Computed values

According to r2SCAN, Cd5BeS4Se2 (space group Pmm2) has a cell volume per atom of 24 Å³ per atom.
At the TM level, orthorhombic Li2AgAuSnS4 (space group I222, no. 23) shows a cell volume per atom of 20 Å³ per atom.
According to r2SCAN, rhombohedral potassium niobate (space group R3m, no. 160) has a formation energy from the elements of -2.8 eV/atom. Experimentally, KNbO3 (orthorhombic perovskite, Amm2) has a formation enthalpy of -1336 kJ/mol (powder, 298 K, oxide melt solution calorimetry with thermochemical cycle).
According to r2SCAN, trigonal LuSc3In2N6 (space group P3m1, no. 156) has a cell volume per atom of 12 Å³ per atom.
At the r2SCAN level, tetragonal BaCaAgAu2 (space group I-4m2, no. 119) shows a calculated density of 8.376 g/cm^3, a mean NN distance of 3.020 angstrom, an a of 4.437 angstrom, a unit-cell edge length c of 13.68 angstrom and a mean Ag-site bond distance (CN = 8) of 3.062 angstrom.
At the HSE06+BSE level, tetragonal yttrium orthovanadate (YVO4) (space group P4/nbm, no. 125) shows a binding energy of the lowest Q = 0 exciton of 1.188 eV.
At the r2SCAN level, Mo2SbP (space group Pmn21) shows a room-temperature resistivity of 74 μΩ-cm.
At the HSE06 level, TaRhIrAl (space group Pmmm) shows a formation energy from the elements of -0.8 eV/atom.
According to HISS, tetragonal MgCd2Hg2Se5 (space group I-4m2, no. 119) (remark: without LO-TO splitting) has a top zone-centre optical mode of 303 1/cm.
According to r2SCAN, cubic Nb7Ge (space group Pm-3, no. 200) has a cell volume per atom of 18 Å³ per atom.
According to r2SCAN, ZnHgWO4 (space group Cc) has an average nearest-neighbor distance around Zn (CN = 4) of 2.094 angstrom and an average nearest-neighbor distance around Hg (CN = 4) of 2.669 angstrom.
According to PBEsol, W2Ru3Ag3 (space group Amm2) (on the lattice of W2Ru3Ir3) has a calculated energy gap of 0.0 eV.